Calculated properties

1. In(001)/PdSe<sub>2</sub> monolayer: r²SCAN+rVV10 with HSE06 band edges (remark: the sheet didn't stay whole; this method failed a lab check: a barrier's change between two contacts, against spectra) electron barrier 0.635 eV, hole barrier 1.61 eV
2. SiO2 (I-43m): r2SCAN formation energy -3.01 eV per atom [experimental value: SiO2 (P3221): formation enthalpy = -910.6 kJ/mol (298.15 K, CODATA key value)]
3. Au(111)/InSe(0001) [P-6m2], lattice match 2: r²SCAN+rVV10 shortest distance across 2.80 Å, interface dipole 0.584 eV
4. CaS(100)/Ba<sub>2</sub>TiO<sub>4</sub>(001) junction: r²SCAN+rVV10 with HSE06 band edges valence offset (film less substrate) 1.38 eV, conduction offset (film less substrate) -0.985 eV